Simulation summary

Sr3BSbO3 [P63/mmc] | HSE | calculated energy gap 2.93 eV
IrW [I41/amd] | r²SCAN-L | mean atomic volume 15.2 Å3/atom [measured: IrW (Pmma): volume = 14.78 Å³/atom (diffraction)]
WTaSe3Te [P3m1] | LDA | calculated energy gap 0.00 eV
ScRbO2 [I-42d], at p = 3 GPa | r²SCAN | ε_s 7.9
ZnPtTi [P4/nmm] | PBEsol+DMFT | largest screened d-shell local moment in the paramagnetic phase 0.193 μB | largest instantaneous d-shell magnetic moment 1.619 μB | quasiparticle mass enhancement factor m*/m_b 1.191
SnAu2Ba2As [P-6m2] | LDA | density of electronic states g(E) within roughly 0.2 eV on either side of the Fermi level 0.530 states/eV per atom
W2Ta [Cmmm] | WC | density of electronic states g(E) within roughly 0.2 eV on either side of the Fermi level 0.432 states/eV per atom
Ag2AsS3 [Imm2] | GGA-PBEsol (remark: without LO-TO splitting) | highest Γ-point phonon frequency 356 1/cm
ordered Ga0.5Al0.5Sb [P-4m2] | B3PW91 | calculated minimum direct energy gap 1.467 eV
PdFe3N [Pm-3m] | PET-OMat-S (machine-learned potential) | lowest ω_opt(Γ) (< 0 if imaginary) 139.2 1/cm
Al3Ga2TlAs6 [P3m1] | PET-OMat-S (machine-learned potential) (remark: without LO-TO splitting) | highest Γ-point phonon frequency 352 1/cm
ScHgZnAl [F-43m], on the lattice of ScAgZnAl | r²SCAN (remark: without LO-TO splitting) | highest Γ-point phonon frequency 231 1/cm
AgAu2Ni [Cm] | r²SCAN (remark: doubtful) | ΔE_mix vs. Pmm2 Au3Ag and Pmm2 Ni3Ag 64.60 meV atom⁻¹
SrCaRh4Sn4 [Cmmm], +1.5% uniaxial strain along [001] | PBEsol+DMFT | largest screened d-shell local moment in the paramagnetic phase 0.037 μB | largest instantaneous d-shell magnetic moment 1.136 μB | quasiparticle mass enhancement factor m*/m_b 1.075
SnTi2 [I4/mmm] | HSE | calculated energy gap 0.00 eV
AlZnMgSr [F-43m], at p = 1.5 GPa | LDA (remark: without LO-TO splitting) | highest Γ-point phonon frequency 238 1/cm